Relaxed structures from a DFT study of interstitial F in Sb2S3 (Pnma)

They can include metastable forms and reference structures, such as a clean host or a free molecule. Learned potentials proposed many of the starting structures, and made any amorphous part.

A periodic cell (FS72Sb48, charge +5), relaxed in r2SCAN+rVV10:
121
Lattice="0 11.4668 -11.2231 0 -11.4668 -11.2231 -11.522 0 -11.2231" pbc="T T T"
S -11.46 -0.661 -29.889
Sb -11.481 3.232 -29.672
Sb -9.645 -1.472 -28.325
F -9.896 0.255 -27.415
Sb -11.493 -4.662 -27.301
S -7.418 1.527 -26.866
S -11.495 -2.18 -26.662
S -7.922 -2.157 -26.542
S -9.626 -5.116 -25.566
Sb -9.328 2.412 -25.466
S -9.53 6.242 -25.505
S -5.59 0.596 -24.16
S -9.588 0.373 -24.13
Sb -5.814 -3.115 -23.976
Sb -9.619 -3.158 -23.866
S -7.77 3.352 -23.67
S -11.489 -7.974 -23.329
S -11.478 3.43 -23.348
S -11.501 7.227 -22.803
S -11.489 -4.341 -22.674
S -7.714 -4.285 -22.727
Sb -11.489 -10.283 -22.395
Sb -7.563 1.152 -22.426
Sb -3.769 1.179 -22.415
Sb -11.438 1.144 -22.329
Sb -9.611 -6.854 -21.564
Sb -9.534 4.607 -21.536
Sb -5.675 4.645 -21.519
S -9.588 -1.478 -21.357
S -1.894 -1.469 -21.413
S -9.566 10.015 -21.444
S -5.77 -1.4 -21.349
S -9.442 -9.165 -20.73
S -9.494 2.296 -20.689
S -5.791 2.307 -20.741
S -1.831 2.37 -20.571
Sb -11.485 8.715 -20.418
Sb -3.828 -2.627 -20.231
Sb -7.657 8.867 -20.235
Sb -7.659 -2.539 -20.07
Sb -11.494 -2.548 -20.028
S -11.357 -6.2 -19.883
S -11.456 5.187 -19.881
S -3.871 5.258 -19.886
S -7.589 -6.246 -19.791
S -3.81 -6.234 -19.841
S -7.65 5.235 -19.822
S -3.755 -0.578 -18.643
S -11.502 -0.518 -18.56
S -7.689 -0.5 -18.569
S -7.824 10.919 -18.547
Sb -11.465 3.105 -18.304
Sb -7.61 3.184 -18.27
Sb -3.783 3.221 -18.325
Sb -7.627 -8.297 -18.192
S -1.892 -3.659 -18.073
S -9.593 7.756 -18.059
S -9.579 -3.439 -17.768
S -5.731 -3.405 -17.807
S -5.753 8.053 -17.822
S -1.836 4.374 -17.22
S -9.53 -7.207 -17.051
S -1.857 -7.171 -17.141
Sb -1.88 -1.421 -17.143
S -9.589 4.287 -17.099
S -5.717 4.32 -17.066
S -5.666 -7.132 -17.03
Sb -5.736 -1.131 -16.86
Sb -9.576 -1.161 -16.81
Sb -5.775 10.318 -16.827
S -1.643 0.996 -16.472
Sb -7.634 -4.53 -16.058
Sb -3.782 -4.512 -16.114
Sb -7.704 6.913 -16.15
Sb -3.878 6.927 -16.077
Sb -11.495 -4.589 -16.021
S -3.736 -10.011 -15.779
S -3.499 1.532 -15.826
S -7.74 1.526 -15.691
S -3.574 -2.119 -15.294
S -7.613 -2.255 -15.055
S -3.871 9.194 -15.066
S -11.5 -2.333 -14.997
Sb -1.864 -8.908 -14.509
Sb -5.564 -8.803 -14.475
Sb -9.671 2.581 -14.482
S -5.62 -5.078 -14.321
S -1.842 -5.092 -14.325
S -1.946 6.25 -14.293
S -5.86 6.374 -14.338
Sb -5.976 2.582 -14.195
Sb -1.915 2.712 -13.986
S -9.654 0.547 -12.964
S -5.677 0.452 -12.985
S -1.856 -10.901 -12.943
Sb -9.549 -3.139 -12.898
S -1.804 0.513 -12.914
Sb -1.94 8.326 -12.884
Sb -5.67 -3.108 -12.759
Sb -1.844 -3.144 -12.637
S -7.578 3.377 -12.411
S -3.707 3.39 -12.296
S -3.721 -7.969 -12.095
S -3.923 7.246 -11.566
S -3.751 -4.262 -11.495
S -7.554 -4.196 -11.538
Sb -7.681 1.139 -11.249
Sb -3.807 1.14 -11.134
Sb -1.897 -6.923 -10.51
Sb -1.808 4.575 -10.373
Sb -5.737 4.673 -10.202
S -1.88 -1.467 -10.136
S -5.727 -1.37 -10.087
S -5.698 2.285 -9.558
S -1.904 2.292 -9.439
Sb -3.81 -2.53 -8.833
S -3.8 -0.5 -7.341
Sb -3.797 3.165 -7.075
S -1.9 -3.447 -6.558
Sb -1.926 -1.167 -5.598
S -0.01 1.436 -4.582

A periodic cell (FS72Sb48, charge +4, atomic moments summing to 0.7 μB), relaxed in r2SCAN+rVV10:
121
Lattice="0 11.4668 -11.2231 0 -11.4668 -11.2231 -11.522 0 -11.2231" pbc="T T T"
S -11.458 -0.54 -29.787
Sb -11.465 3.155 -29.586
F -9.59 -2.871 -28.76
Sb -9.606 -1.022 -28.001
Sb -11.518 -4.517 -27.143
S -7.67 1.448 -27.004
S -11.474 1.457 -27.01
S -11.473 -2.225 -26.295
S -7.704 -2.22 -26.263
Sb -9.571 2.603 -25.774
S -9.571 -5.227 -25.451
S -9.582 6.258 -25.547
S -5.735 0.548 -24.251
S -9.581 0.532 -24.226
Sb -9.589 -3.158 -23.955
Sb -5.729 -3.125 -23.886
S -11.493 -8.049 -23.518
S -11.521 3.426 -23.452
S -7.663 3.446 -23.44
S -11.515 -4.287 -22.722
S -7.664 -4.258 -22.695
S -11.489 7.166 -22.74
S -7.679 7.169 -22.742
Sb -3.794 1.121 -22.581
Sb -11.502 1.103 -22.493
Sb -7.7 1.151 -22.521
Sb -9.705 4.448 -21.888
Sb -9.546 -6.92 -21.745
Sb -5.492 4.507 -21.727
S -5.705 -1.476 -21.407
S -9.603 -1.433 -21.392
S -9.588 10.08 -21.44
S -1.824 -1.483 -21.344
S -9.588 -9.213 -20.786
S -9.621 2.257 -20.742
S -1.84 2.294 -20.723
S -5.81 2.362 -20.524
Sb -7.716 8.95 -20.169
Sb -3.782 -2.566 -20.057
Sb -11.517 -2.541 -20.119
Sb -7.661 -2.529 -20.143
Sb -11.449 8.936 -20.14
S -7.683 -6.281 -19.963
S -3.907 -6.291 -19.959
S -11.421 -6.271 -19.911
S -3.707 5.205 -19.924
S -7.802 5.205 -19.723
S -7.644 -0.507 -18.609
S -3.819 -0.519 -18.607
S -7.709 10.923 -18.572
Sb -7.688 -8.291 -18.417
Sb -7.452 2.86 -18.396
Sb -3.706 3.127 -18.439
S -9.138 5.846 -18.342
S -9.595 -3.409 -17.859
S -5.729 -3.433 -17.85
S -1.894 -3.434 -17.838
S -5.776 8.002 -17.796
S -1.991 -7.277 -17.25
S -5.802 -7.163 -17.161
S -9.647 4.218 -17.245
S -5.689 4.176 -17.203
S -9.565 -7.171 -17.125
S -1.847 4.29 -17.141
Sb -9.606 -1.159 -16.853
Sb -5.757 10.287 -16.853
Sb -5.751 -1.165 -16.829
Sb -1.924 -1.168 -16.844
Sb -3.857 -4.518 -16.181
Sb -11.476 -4.553 -16.073
Sb -7.681 -4.557 -16.065
Sb -3.769 6.941 -16.114
S -3.879 -10.032 -15.868
S -3.793 1.424 -15.818
S -7.674 1.505 -15.832
Sb -7.553 6.951 -15.841
S -11.507 -2.276 -15.108
S -7.67 -2.277 -15.106
S -3.819 -2.3 -15.111
S -3.822 9.172 -15.082
Sb -1.94 -8.843 -14.727
Sb -5.76 -8.892 -14.588
Sb -5.735 2.549 -14.584
Sb -1.917 2.55 -14.579
S -5.761 -5.217 -14.363
S -1.824 -5.214 -14.366
Sb -9.634 2.542 -14.322
S -5.758 6.257 -14.258
S -1.879 6.252 -14.335
S -5.755 0.484 -13.08
S -2.003 -10.871 -13.043
S -9.611 0.461 -13.03
S -1.885 0.517 -13.041
Sb -9.582 -3.192 -12.776
Sb -5.773 -3.229 -12.825
Sb -1.886 8.259 -12.822
Sb -1.921 -3.189 -12.722
S -7.692 3.386 -12.3
S -3.837 3.4 -12.254
S -3.876 -7.961 -12.141
S -3.838 -4.362 -11.572
S -3.814 7.155 -11.546
Sb -3.899 1.092 -11.386
Sb 0.001 -10.288 -11.226
Sb -7.688 1.142 -11.229
Sb -5.787 4.547 -10.482
Sb -2.057 4.561 -10.505
Sb -1.756 -6.862 -10.377
S -1.957 -1.503 -10.191
S -5.81 -1.482 -10.148
S -5.795 2.252 -9.556
S -1.948 2.288 -9.459
Sb -3.857 -2.57 -8.852
S -0.102 5.176 -8.809
Sb -0.213 3.066 -7.521
S -3.855 -0.536 -7.388
S -0.029 -0.511 -7.391
Sb -3.948 3.118 -7.197
S -1.94 -3.44 -6.61
Sb -1.921 -1.162 -5.61
S -0.009 1.521 -4.577

A periodic cell (FS36Sb24, charge +4, atomic moments summing to 0.7 μB), relaxed in r2SCAN+rVV10 with forces of up to 0.14 eV/Å left:
61
Lattice="0 0 -11.2231 0 -11.4668 0 -11.522 0 0" pbc="T T T"
Sb -9.454 -6.968 -10.597
Sb -1.859 -6.984 -10.608
Sb -5.668 -6.946 -10.361
S -1.922 -1.573 -10.213
S -9.593 -1.478 -10.219
S -5.806 -1.641 -10.119
S -5.712 -9.299 -9.576
S -9.555 -9.189 -9.465
Sb -11.499 -2.904 -9.452
S -1.757 -9.169 -9.438
Sb -7.747 -2.721 -8.98
S -11.399 -6.026 -8.933
Sb -3.804 -2.733 -8.874
S -7.574 -6.372 -8.721
S -3.78 -6.362 -8.734
Sb -11.354 -8.028 -7.547
S -3.797 -0.703 -7.393
S -7.69 -0.729 -7.325
Sb -7.576 -8.432 -7.199
Sb -3.69 -8.413 -7.193
S -11.439 -0.649 -7.221
S -1.913 -3.71 -6.614
S -5.697 -3.624 -6.606
S -0.582 -10.381 -6.36
F -9.604 -3.029 -6.266
S -9.522 -7.374 -5.967
S -1.739 -7.342 -5.991
S -5.65 -7.322 -5.926
Sb -5.728 -1.284 -5.752
Sb -2.02 -1.524 -5.507
Sb -9.437 -1.239 -5.399
Sb -3.839 -4.756 -5.03
Sb -11.479 -4.751 -4.751
Sb -7.626 -4.752 -4.758
S -3.773 -10.145 -4.573
S -7.59 -10.125 -4.549
S -11.498 -10.386 -4.403
S -3.811 -2.546 -3.853
S -7.667 -2.429 -3.866
S -11.449 -2.457 -3.835
Sb -5.662 -9.017 -3.39
Sb -1.988 -9.027 -3.155
Sb -9.358 -8.975 -3.139
S -1.773 -5.37 -3.122
S -5.824 -5.327 -3.135
S -9.554 -5.353 -3.005
S -9.574 -11.072 -1.822
S -5.653 -11.07 -1.763
S -1.846 -11.098 -1.76
Sb -9.484 -3.222 -1.668
Sb -1.978 -3.245 -1.745
Sb -5.739 -3.301 -1.508
S -7.651 -8.182 -1.147
S -3.701 -8.181 -1.07
S -11.441 -8.111 -1.045
S -3.801 -4.452 -0.434
S -11.466 -4.31 -0.358
S -7.652 -4.378 -0.268
Sb -7.538 -10.426 -0.065
Sb -3.777 -10.438 -0.055
Sb -11.434 -10.372 -0.011

A periodic cell (FS36Sb24, charge +5), relaxed in HSE06 with forces of up to 0.11 eV/Å left:
61
Lattice="0 0 -11.2231 0 -11.4668 0 -11.522 0 0" pbc="T T T"
Sb -1.874 -7.027 -10.619
Sb -9.531 -6.973 -10.437
Sb -5.713 -6.963 -10.315
S -1.916 -1.589 -10.227
S -9.594 -1.5 -10.195
S -5.796 -1.634 -10.149
S -5.762 -9.341 -9.62
Sb -11.511 -2.903 -9.442
S -1.705 -9.088 -9.273
S -9.682 -9.153 -9.238
Sb -7.716 -2.669 -8.962
S -11.37 -6.083 -8.86
Sb -3.799 -2.692 -8.894
S -7.571 -6.404 -8.657
S -3.87 -6.398 -8.727
Sb -11.424 -8.116 -7.592
S -3.815 -0.717 -7.391
S -7.638 -0.712 -7.318
S -11.267 -0.464 -7.333
Sb -7.653 -8.461 -7.189
Sb -3.711 -8.422 -7.221
S -1.905 -3.694 -6.642
S -5.689 -3.619 -6.581
S -0.645 -10.34 -6.465
F -9.617 -2.92 -6.384
S -9.645 -7.518 -5.99
S -1.77 -7.362 -6.048
S -5.68 -7.366 -5.86
Sb -5.706 -1.28 -5.776
Sb -1.99 -1.565 -5.487
Sb -9.445 -1.213 -5.416
Sb -3.84 -4.713 -5.116
Sb -11.457 -4.763 -4.735
Sb -7.624 -4.729 -4.731
S -0.042 -10.317 -4.527
S -3.78 -10.122 -4.538
S -7.564 -10.082 -4.429
S -11.439 -2.451 -3.905
S -3.726 -2.549 -3.885
S -7.696 -2.435 -3.869
Sb -5.642 -8.843 -3.515
Sb -1.971 -9.014 -3.232
S -5.793 -5.283 -3.175
S -1.727 -5.396 -3.14
Sb -9.303 -8.945 -3.004
S -9.552 -5.345 -3.009
S -9.672 -11.09 -1.856
S -1.825 -11.071 -1.803
S -5.579 -11.02 -1.748
Sb -1.951 -3.344 -1.743
Sb -9.461 -3.269 -1.627
Sb -5.728 -3.321 -1.536
S -7.708 -8.258 -1.118
S -3.639 -8.176 -0.977
S -11.458 -8.116 -0.943
S -3.8 -4.473 -0.464
S -7.625 -4.377 -0.289
S -11.437 -4.346 -0.303
Sb -7.394 -10.482 -0.081
Sb -3.779 -10.458 -0.094
Sb -11.45 -10.45 -0.143

A periodic cell (FS36Sb24, charge +4, net moment 1 μB), relaxed in HSE06 with forces of up to 0.16 eV/Å left:
61
Lattice="0 0 -11.2231 0 -11.4668 0 -11.522 0 0" pbc="T T T"
Sb -0.066 -10.28 -11.199
Sb -9.687 -6.997 -10.729
Sb -5.546 -6.912 -10.549
Sb -1.915 -6.789 -10.402
S -9.635 -1.322 -10.183
S -1.917 -1.458 -10.124
S -5.813 -1.44 -10.131
S -9.635 -9.162 -9.567
S -1.888 -9.081 -9.443
S -5.899 -9.029 -9.348
Sb -11.519 -2.42 -8.881
Sb -7.737 -2.421 -8.937
S -0.036 -6.235 -8.783
Sb -3.853 -2.49 -8.783
S -3.813 -6.244 -8.725
S -7.815 -6.229 -8.489
Sb -0.172 -8.333 -7.479
Sb -7.488 -8.529 -7.263
S -7.708 -0.494 -7.314
S -3.881 -0.486 -7.343
S -0.024 -0.461 -7.321
Sb -3.838 -8.317 -7.221
S -9.127 -5.568 -7.113
S -1.958 -3.347 -6.589
S -5.769 -3.378 -6.548
F -9.659 -2.772 -6.344
S -5.755 -7.265 -5.987
S -9.625 -7.175 -6.011
S -1.931 -7.223 -6.008
Sb -5.789 -1.114 -5.581
Sb -1.978 -1.097 -5.583
Sb -9.658 -0.957 -5.553
Sb -3.826 -4.385 -5.013
Sb -11.503 -4.425 -4.671
S -3.875 -9.987 -4.615
S -7.749 -9.907 -4.565
Sb -7.618 -4.417 -4.599
S -0.005 -9.897 -4.534
S -3.84 -2.241 -3.869
S -11.502 -2.145 -3.853
S -7.751 -2.127 -3.846
Sb -1.966 -8.775 -3.543
Sb -5.794 -8.857 -3.4
S -1.801 -5.126 -3.152
Sb -9.628 -8.891 -3.136
S -5.816 -5.119 -3.086
S -9.589 -5.123 -3.006
S -5.777 -10.885 -1.836
S -2.004 -10.758 -1.787
S -9.644 -10.921 -1.737
Sb -1.903 -3.17 -1.538
Sb -9.59 -3.114 -1.455
Sb -5.774 -3.126 -1.482
S -7.711 -8.034 -1.031
S -0.005 -7.999 -0.997
S -3.922 -7.948 -0.905
S -3.845 -4.307 -0.371
Sb -3.908 -10.341 -0.225
S -11.507 -4.227 -0.25
S -7.681 -4.209 -0.233
Sb -7.773 -10.288 -0.041

A periodic cell (FS36Sb24, charge +3), relaxed in HSE06 with forces of up to 0.11 eV/Å left:
61
Lattice="0 0 -11.2231 0 -11.4668 0 -11.522 0 0" pbc="T T T"
Sb -0.091 -10.26 -11.194
Sb -9.679 -6.965 -10.769
Sb -5.521 -6.915 -10.595
Sb -1.898 -6.842 -10.483
S -5.825 -1.429 -10.052
S -1.92 -1.437 -10.052
S -9.634 -1.322 -10.121
S -9.686 -9.17 -9.662
S -1.908 -9.137 -9.56
S -5.887 -9.033 -9.407
S -0.052 -6.243 -8.863
Sb -11.518 -2.458 -8.862
Sb -7.743 -2.448 -8.886
S -3.779 -6.258 -8.796
S -7.849 -6.361 -8.735
Sb -3.865 -2.5 -8.73
Sb -0.109 -8.226 -7.403
Sb -7.48 -8.489 -7.306
S -8.987 -5.433 -7.311
S -11.518 -0.509 -7.26
S -7.734 -0.54 -7.252
S -3.88 -0.498 -7.289
Sb -3.802 -8.289 -7.239
S -5.766 -3.397 -6.498
S -1.96 -3.36 -6.534
F -9.65 -2.831 -6.203
S -5.742 -7.21 -6.072
S -9.58 -7.014 -6.148
S -1.928 -7.144 -6.017
Sb -1.97 -1.102 -5.553
Sb -5.798 -1.141 -5.516
Sb -9.654 -0.985 -5.484
Sb -3.82 -4.399 -4.953
S -3.896 -9.954 -4.673
S -7.762 -9.857 -4.635
S -0.028 -9.881 -4.572
Sb -11.497 -4.438 -4.582
Sb -7.617 -4.478 -4.533
S -11.512 -2.154 -3.778
S -7.723 -2.176 -3.762
S -3.85 -2.246 -3.824
Sb -1.985 -8.838 -3.475
Sb -5.814 -8.863 -3.42
Sb -9.651 -8.88 -3.16
S -1.817 -5.112 -3.071
S -5.789 -5.118 -2.999
S -9.616 -5.122 -2.902
S -5.804 -10.885 -1.889
S -2.062 -10.843 -1.857
S -9.624 -10.925 -1.8
Sb -1.915 -3.128 -1.485
Sb -9.594 -3.085 -1.42
Sb -5.761 -3.117 -1.448
S -0.044 -8.058 -1.097
S -7.711 -8.034 -1.076
S -3.932 -7.982 -0.992
S -3.831 -4.271 -0.303
Sb -3.907 -10.344 -0.248
S -7.682 -4.186 -0.2
S -0.005 -4.171 -0.195
Sb -7.783 -10.288 -0.1

A periodic cell (FS36Sb24, charge +2, net moment 1 μB), relaxed in HSE06 with forces of up to 0.10 eV/Å left:
61
Lattice="0 0 -11.2231 0 -11.4668 0 -11.522 0 0" pbc="T T T"
S -2.805 -2.747 -10.759
Sb -9.61 -6.957 -10.518
Sb -5.798 -7.015 -10.51
Sb -1.944 -6.915 -10.506
S -9.529 -1.466 -10.201
S -1.589 -1.268 -10.134
S -5.875 -1.723 -9.973
S -9.631 -9.184 -9.521
S -5.808 -9.238 -9.495
S -1.962 -9.134 -9.521
Sb -11.379 -2.595 -8.954
Sb -7.816 -2.695 -8.896
S -7.709 -6.297 -8.772
S -3.899 -6.262 -8.782
S -0.034 -6.267 -8.792
Sb -4.177 -2.825 -8.49
S -3.817 -0.653 -7.42
S -11.445 -0.64 -7.385
S -7.754 -0.681 -7.326
Sb -7.701 -8.248 -7.229
Sb -3.868 -8.228 -7.226
Sb -0.029 -8.235 -7.238
S -5.772 -3.488 -6.614
S -1.902 -3.531 -6.623
S -9.631 -3.541 -6.44
S -1.944 -7.193 -5.951
S -9.634 -7.179 -5.947
S -5.789 -7.215 -5.944
Sb -1.986 -1.256 -5.706
Sb -9.583 -1.175 -5.679
Sb -5.818 -1.244 -5.523
Sb -11.351 -4.662 -4.911
Sb -3.726 -4.658 -4.773
Sb -7.623 -4.705 -4.716
S -7.735 -10.114 -4.584
S -3.897 -10.122 -4.603
S -0.047 -10.085 -4.607
S -7.536 -2.381 -3.875
S -3.809 -2.348 -3.923
S -0.007 -2.416 -3.821
Sb -1.974 -9.054 -3.35
Sb -5.805 -9.068 -3.298
Sb -9.654 -9.029 -3.336
S -5.718 -5.318 -3.061
S -9.509 -5.19 -3.091
S -1.995 -5.266 -2.985
Sb -1.599 -3.093 -1.969
S -9.661 -10.981 -1.77
S -1.941 -10.997 -1.769
S -5.804 -11.032 -1.747
Sb -9.466 -3.111 -1.581
Sb -5.779 -3.391 -1.469
S -0.04 -8.009 -1.067
S -7.731 -8.097 -1.041
S -3.884 -8.119 -1.036
S -11.402 -4.145 -0.482
F -4.638 -4.526 -0.314
S -7.746 -4.362 -0.312
Sb -0.028 -10.237 -0.088
Sb -7.748 -10.308 -0.02
Sb -3.901 -10.333 -0.048

A periodic cell (FS36Sb24, charge +1), relaxed in HSE06:
61
Lattice="0 0 -11.2231 0 -11.4668 0 -11.522 0 0" pbc="T T T"
Sb -7.8 -10.343 -11.215
S -2.763 -3.32 -10.872
Sb -5.854 -7.06 -10.456
Sb -9.666 -6.987 -10.486
Sb -2.005 -6.928 -10.453
S -1.795 -1.628 -10.2
S -9.546 -1.483 -10.205
S -5.783 -1.634 -10.073
S -9.685 -9.222 -9.503
S -2.008 -9.156 -9.483
S -5.853 -9.283 -9.449
Sb -11.385 -2.649 -8.948
Sb -7.717 -2.589 -8.9
S -3.933 -6.283 -8.752
S -0.078 -6.288 -8.76
S -7.775 -6.327 -8.736
Sb -4.081 -2.632 -8.477
S -11.466 -0.627 -7.463
S -7.663 -0.598 -7.387
S -3.77 -0.495 -7.311
Sb -7.742 -8.28 -7.191
Sb -3.893 -8.251 -7.196
Sb -0.07 -8.249 -7.186
S -9.563 -3.497 -6.575
S -1.846 -3.464 -6.6
S -5.709 -3.367 -6.646
S -9.664 -7.189 -5.929
S -5.825 -7.219 -5.946
S -1.977 -7.17 -5.937
Sb -9.479 -1.18 -5.714
Sb -1.813 -1.186 -5.681
Sb -5.674 -1.173 -5.48
Sb -11.341 -4.547 -4.948
Sb -7.605 -4.65 -4.81
Sb -3.672 -4.559 -4.797
S -3.932 -10.048 -4.555
S -0.1 -10.049 -4.567
S -7.785 -10.087 -4.541
S -11.372 -2.328 -3.943
S -7.53 -2.349 -3.932
S -3.799 -2.272 -3.916
Sb -9.697 -9.006 -3.288
Sb -5.857 -9.025 -3.258
Sb -2.01 -8.992 -3.287
S -5.725 -5.312 -3.17
S -9.464 -5.166 -3.161
S -1.945 -5.128 -3.017
S -2.006 -10.967 -1.763
Sb -1.526 -3.002 -1.84
S -9.719 -10.981 -1.746
S -5.843 -11.019 -1.742
Sb -9.401 -3.124 -1.617
Sb -5.719 -3.498 -1.476
S -7.781 -8.125 -1.007
S -3.947 -8.121 -0.998
S -0.087 -8.074 -1.012
S -11.303 -4.203 -0.515
F -4.702 -4.836 -0.445
S -7.71 -4.385 -0.326
Sb -3.957 -10.346 -0.026
Sb -0.097 -10.293 -0.029

A periodic cell (FS36Sb24, net moment 1 μB), relaxed in HSE06:
61
Lattice="0 0 -11.2231 0 -11.4668 0 -11.522 0 0" pbc="T T T"
Sb -3.898 -10.252 -11.215
Sb -0.018 -10.23 -11.162
Sb -9.535 -6.886 -10.349
Sb -1.859 -6.808 -10.318
S -9.484 -1.435 -10.35
S -5.795 -1.423 -10.255
Sb -5.707 -6.867 -10.202
S -2.015 -1.416 -10.242
S -9.531 -9.171 -9.458
S -5.742 -9.218 -9.538
S -1.929 -9.107 -9.454
Sb -0.412 -3.162 -9.432
Sb -3.883 -2.565 -9.089
Sb -7.741 -2.537 -9.114
S -11.46 -6.089 -8.767
S -7.609 -6.331 -8.585
S -3.833 -6.305 -8.574
S -7.684 -0.6 -7.417
S -3.888 -0.612 -7.432
S -0.01 -0.462 -7.257
Sb -11.483 -8.357 -7.223
Sb -7.649 -8.375 -6.967
Sb -3.772 -8.381 -6.988
S -9.614 -3.568 -6.612
S -1.937 -3.564 -6.628
S -5.746 -3.507 -6.583
S -9.589 -7.25 -5.907
S -1.835 -7.258 -5.91
S -5.701 -7.204 -5.855
S -0.021 -10.488 -5.753
Sb -5.808 -1.204 -5.778
Sb -9.563 -1.311 -5.658
Sb -1.987 -1.301 -5.693
Sb -11.507 -4.581 -4.914
Sb -7.724 -4.596 -4.887
Sb -3.891 -4.594 -4.919
S -7.706 -9.913 -4.461
S -3.804 -9.916 -4.463
S -3.837 -2.375 -3.866
S -7.689 -2.34 -3.927
S -0.027 -2.345 -3.912
F -0.008 -9.056 -3.712
Sb -5.755 -8.911 -3.255
S -9.602 -5.156 -3.103
S -5.774 -5.204 -3.135
S -1.92 -5.214 -3.126
Sb -2.051 -8.688 -2.96
Sb -9.448 -8.658 -2.933
S -9.653 -10.83 -1.76
S -1.841 -10.827 -1.76
Sb -2.025 -3.146 -1.824
S -5.746 -10.927 -1.746
Sb -5.767 -3.224 -1.638
Sb -9.491 -3.102 -1.602
S -7.679 -8.063 -1.024
S -3.816 -8.026 -1.012
S -11.49 -7.947 -0.863
S -7.663 -4.312 -0.356
S -11.517 -4.226 -0.429
S -3.84 -4.226 -0.368
Sb -7.716 -10.342 -0.016

A periodic cell (FS36Sb24, charge -1), relaxed in HSE06:
61
Lattice="0 0 -11.2231 0 -11.4668 0 -11.522 0 0" pbc="T T T"
Sb -7.693 -10.32 -11.218
Sb -3.837 -10.215 -11.185
Sb -0.025 -10.208 -11.181
Sb -5.761 -6.95 -10.478
Sb -9.592 -6.949 -10.477
Sb -1.908 -6.664 -10.215
S -5.784 -1.452 -10.196
S -9.607 -1.443 -10.204
S -1.944 -1.4 -10.163
S -9.594 -9.177 -9.47
S -5.768 -9.175 -9.469
F -1.907 -4.304 -9.487
S -1.921 -9.055 -9.433
Sb -3.779 -2.703 -9.075
Sb -0.108 -2.72 -9.091
Sb -7.701 -2.521 -9.013
S -7.678 -6.299 -8.717
S -11.449 -6.305 -8.632
S -3.899 -6.304 -8.638
S -7.685 -0.583 -7.395
S -3.843 -0.627 -7.424
S -0.005 -0.627 -7.423
Sb -7.659 -8.257 -7.158
Sb -11.501 -8.332 -7.142
Sb -3.823 -8.326 -7.145
S -9.605 -3.473 -6.591
S -5.744 -3.474 -6.596
S -1.907 -3.427 -6.6
S -9.581 -7.212 -5.911
S -5.739 -7.208 -5.908
S -1.898 -7.231 -5.932
Sb -1.926 -1.146 -5.757
Sb -9.641 -1.196 -5.705
Sb -5.74 -1.201 -5.7
Sb -11.488 -4.527 -4.867
Sb -7.668 -4.539 -4.895
Sb -3.841 -4.526 -4.867
S -7.705 -10.037 -4.508
S -3.862 -10.003 -4.504
S -0.02 -10.003 -4.503
S -11.521 -2.304 -3.869
S -7.676 -2.305 -3.926
S -3.832 -2.306 -3.867
Sb -5.787 -8.955 -3.246
Sb -9.617 -8.948 -3.25
Sb -1.942 -8.938 -3.23
S -9.586 -5.168 -3.129
S -5.748 -5.171 -3.135
S -1.907 -5.183 -3.101
S -9.622 -10.915 -1.707
S -5.755 -10.925 -1.71
S -1.927 -10.901 -1.712
Sb -1.909 -3.18 -1.667
Sb -9.543 -3.163 -1.638
Sb -5.78 -3.169 -1.642
S -7.682 -8.054 -0.959
S -11.504 -8.01 -0.985
S -3.865 -8.015 -0.991
S -7.659 -4.285 -0.36
S -11.445 -4.194 -0.361
S -3.881 -4.199 -0.364

A periodic cell (FS36Sb24, charge +5), relaxed in DD-RSH-CAM with forces of up to 0.12 eV/Å left:
61
Lattice="0 0 -11.2231 0 -11.4668 0 -11.522 0 0" pbc="T T T"
Sb -1.872 -7.017 -10.608
Sb -9.52 -6.975 -10.451
Sb -5.705 -6.969 -10.322
S -5.795 -1.636 -10.151
S -1.917 -1.588 -10.228
S -9.597 -1.493 -10.198
S -5.758 -9.344 -9.615
Sb -11.51 -2.903 -9.444
S -1.701 -9.092 -9.273
S -9.677 -9.155 -9.244
Sb -7.718 -2.675 -8.971
S -11.375 -6.08 -8.863
Sb -3.797 -2.7 -8.888
S -7.567 -6.403 -8.664
S -3.859 -6.395 -8.726
Sb -11.418 -8.113 -7.593
S -3.817 -0.72 -7.389
S -7.643 -0.717 -7.32
S -11.27 -0.465 -7.327
Sb -7.649 -8.463 -7.194
Sb -3.707 -8.426 -7.22
S -1.904 -3.696 -6.644
S -5.692 -3.625 -6.581
S -0.634 -10.341 -6.451
F -9.62 -2.899 -6.365
S -9.639 -7.511 -5.99
S -1.764 -7.364 -6.043
S -5.677 -7.36 -5.865
Sb -5.715 -1.286 -5.766
Sb -1.997 -1.56 -5.496
Sb -9.449 -1.219 -5.421
Sb -3.84 -4.723 -5.101
Sb -11.462 -4.766 -4.738
Sb -7.614 -4.738 -4.737
S -0.032 -10.319 -4.513
S -3.781 -10.121 -4.539
S -7.565 -10.081 -4.441
S -11.439 -2.454 -3.901
S -3.733 -2.546 -3.885
S -7.695 -2.44 -3.872
Sb -5.645 -8.842 -3.514
Sb -1.973 -9.01 -3.225
S -5.786 -5.286 -3.169
S -1.737 -5.394 -3.14
Sb -9.313 -8.944 -3.021
S -9.552 -5.351 -3.009
S -9.662 -11.088 -1.854
S -1.826 -11.072 -1.802
S -5.59 -11.023 -1.752
Sb -1.95 -3.334 -1.741
Sb -9.465 -3.269 -1.638
Sb -5.726 -3.312 -1.527
S -7.707 -8.247 -1.115
S -3.643 -8.177 -0.977
S -11.454 -8.115 -0.951
S -3.798 -4.473 -0.459
S -7.627 -4.378 -0.289
S -11.441 -4.348 -0.309
Sb -7.411 -10.48 -0.086
Sb -3.789 -10.459 -0.091
Sb -11.45 -10.445 -0.133
